Calculated properties

Formula & Symmetry & Case & measured & Functional & Remark & Maximum zone-center phonon frequency (no LO-TO splitting) [cm⁻¹] \\
\hline
trigonal Sn$_2$GeSi & #156 & +0.75% (0001) biaxial strain & - & GFN1-xTB (tight binding) & without LO-TO splitting & 350 \\
vacancy-ordered double perovskite cesium hexachloroplatinate & - & +1.5% biaxial strain parallel to (001), zero out-of-plane strain & unstrained Cs2PtCl6 (Fm-3m): highest zone-centre phonon 335 cm⁻¹ (powder, Raman) & PBEsol & without LO-TO splitting & 333 \\
MgZnZr2O6 & Cm & - & - & MACE-MPA-0 (machine-learned potential) & without LO-TO splitting & 634 \\
cubic BaB$_6$ & #221 & - & - & r2SCAN & without LO-TO splitting & 1108 \\
hexagonal MoN & #194 & -2.4% equibiaxial strain in (0001), other strain components zero & - & PET-OMAD-S (machine-learned potential) & without LO-TO splitting & 671 \\
hcp Pt & P63/mmc & - & - & PBEsol & without LO-TO splitting & 182 \\
rhombohedral NiAl & #166 & +0.8% (0001) biaxial strain & - & PET-OMat-S (machine-learned potential) & without LO-TO splitting & 336 \\
Pd3HgC & Pm-3m & - & - & PBE & without LO-TO splitting & 323 \\
trigonal Ga$_2$CS & #156 & +3% (0001) biaxial strain & - & PBE & without LO-TO splitting & 615 \\
tetragonal CuInTe$_2$ & #122 & - & - & r2SCAN & without LO-TO splitting & 170 \\
Ni4TiSiO8 & F-43m & - & - & PBEsol & without LO-TO splitting & 753 \\
orthorhombic HfSn$_2$SiO$_8$ & #65 & +1.5% (001) biaxial strain & - & PBEsol & without LO-TO splitting & 772 \\
orthorhombic AlW$_7$ & #65 & - & - & GFN1-xTB (tight binding) & without LO-TO splitting & 279 \\
cubic NiSi$_2$ & #225 & +2% equibiaxial strain in (111), other strain components zero & - & PBE & without LO-TO splitting & 298 \\
B4 MgO & - & - & MgO (rocksalt, Fm-3m): highest zone-centre phonon 396.5 cm⁻¹ (single crystal, 295 K, infrared reflectance) & PBE & without LO-TO splitting & 513 \\
Ni2GeSi & P4/mmm & - & - & MACE-MPA-0 (machine-learned potential) & without LO-TO splitting & 319 \\